formula	symmetry	case	method	remark	result	experiment
monoclinic Cu₂VO₇As	No. 9	-	r²SCAN+U+rVV10	-	formation energy -1.5 eV/atom	-
tetragonal HfGeO₄ (hafnium germanate)	No. 141	-	r²SCAN	-	volume 12 Å³/atom	HfGeO4 (I41/a): volume 10.34 Å³/atom (diffraction)
orthorhombic LiCs₂PSe₄	No. 70	-	r²SCAN	-	formation energy -1.1 eV/atom	-
monoclinic YSb₃S₆	No. 11	(100) surface	r²SCAN+rVV10	-	surface energy 0.3 J/m2	-
tetragonal Cu₈AuB₇C₃₂N₃₂	No. 111	-	r²SCAN	-	volume 16 Å³/atom	-
rhombohedral InYTe₃	No. 160	-	r²SCAN+rVV10	-	bulk modulus 30 GPa	-
Chevrel phase Mo₆LiSe₈	-	-	r²SCAN	-	bulk modulus 42 GPa	-
monoclinic Co₂K₆O₇	No. 14	-	r²SCAN+U	-	bulk modulus 39 GPa	-
triclinic SnCdAg₂Te₃S	No. 1	-	HSE06	-	theoretical least direct gap 0.92 eV	-
Bi2Fe4O9	Pbam	-	r²SCAN+rVV10	-	bulk modulus 92 GPa	bulk modulus 74 GPa (X-ray diffraction in a diamond anvil cell)
Ba(NO3)Cl	Pnma	-	r²SCAN+rVV10	-	net magnetic moment 0.0 μB/atom	-
orthorhombic Al₄PbCaO₈	No. 44	(100) surface	HSE06, as a correction to r²SCAN+rVV10	-	ionisation energy by HSE06 7.62 eV; electron affinity by HSE06 at the most stable face 2.31 eV	-
PrCuGe2	Cmcm	(131) surface	r²SCAN	on (131), O next to Pr, H to Ge and Pr	barrier to splitting adsorbed H2O in r2SCAN 0.66 eV; transition-state energy for splitting H2O in r2SCAN -0.138 eV	-
tetragonal CdPd₁₂Zr₃	No. 123	interstitial C	r²SCAN	-	binding energy of one added C atom -1.89 eV; volume that one added C atom takes up 7.5 Å³; change of the cell's net moment with one C atom added 0.00 μB	-
cubic Al₂CoTa₃C	No. 227	-	r²SCAN	-	theoretical band gap 0.0 eV	-
orthorhombic InNaS₂	No. 33	-	an optimally tuned hybrid (PBE-based, with a spin-orbit correction)	-	theoretical excess of the least direct gap over the band gap, by the optimally tuned hybrid 0.00 eV	-